Simulation summary

| formula | space group | expt. | theory | remark | net moment [μB per atom] |
|---|---|---|---|---|---|
| Ca6ZrO8 | Fm-3m, #225 | - | r²SCAN | - | 0.00 |
| Gd8BiAl7O24 | P-1 | - | r²SCAN | the magnetic order is undecided | 0.00 |
| Tl2WO4 | P-3m1, #164 | - | r²SCAN | - | 0.00 |
| NaGdS2 | R-3m | saturation moment per atom 1.8 μB (powder, 0.5 K, SQUID magnetometry) | r²SCAN | - | 0.00 |
| Mg31PdGe16 | I-43m | - | B3LYP | - | 0.00 |
| Ca4B6O13 | I-43m, #217 | - | HSE06 | - | 0.00 |
| Mg3P2 | Ia-3 | - | r2SCAN+rVV10 | - | 0.00 |
| Y5AlS4 | I4/m | - | r2SCAN+rVV10 | - | 0.00 |
| LiAsO3 | R3c, #161 | - | r²SCAN | - | 0.00 |
| beta′-MoO3 | - | - | r2SCAN+U | - | 0.00 |
| CrHf15N8 | Imm2 | - | r²SCAN | - | 0.00 |
| rhombohedral AgSbTe2 | - | - | PBEsol | - | 0.00 |
| Sc5AsS4 | Immm | - | r²SCAN | - | 0.00 |
| Sr2Ag3Sn | Pmc21 | - | r²SCAN | - | 0.00 |
| CuGeAsS | R3m | - | HSE06+D3 | - | 0.00 |
| Sc3BC3 | C2/m, #12 | - | r²SCAN | - | 0.00 |
| Fe3Pt4Ag | P4/mmm, #123 | - | r²SCAN | - | 1.44 |
| YNi3Sn2 | P6/mmm, #191 | - | r²SCAN | - | 0.00 |
| YPd3Ga2 | P6/mmm, #191 | - | r²SCAN | - | 0.00 |
| Ba3Sc2WO9 | P-3m1, #164 | - | r²SCAN | - | 0.00 |
| Ag24CrSb7O32 | P1 | - | r²SCAN | the magnetic order is undecided | 0.02 |
| Ca3Ga2S6 | R-3m | - | r2SCAN+rVV10 | - | 0.00 |
| Y4CS3 | I4/mmm, #139 | - | r²SCAN | - | 0.00 |
| Cs3Ca2F7 | I4/mmm, #139 | - | r2SCAN+rVV10 | - | 0.00 |
| Li4Cu3Mn5O16 | Cm, #8 | - | r²SCAN | the magnetic order is undecided | 0.07 |
| CsMo6Se7 | R-3, #148 | - | r²SCAN | - | 0.00 |
| Pr3Re2O9 | P-1 | - | HSE06 | 4f moments left out | 0.00 |
| Tc5Si3 | I4/mcm, #140 | - | PBEsol | - | 0.00 |
| α-Si3N4 | P31c | - | SCAN | - | 0.00 |
| CsSnIO6 | P312 | - | r2SCAN+rVV10 | - | 0.00 |
| CuTiF6 | P-1, #2 | - | r2SCAN+rVV10 | - | 0.00 |
| Tb2Ag2Zn15 | R-3m, #166 | - | r²SCAN | 4f moments left out | 0.00 |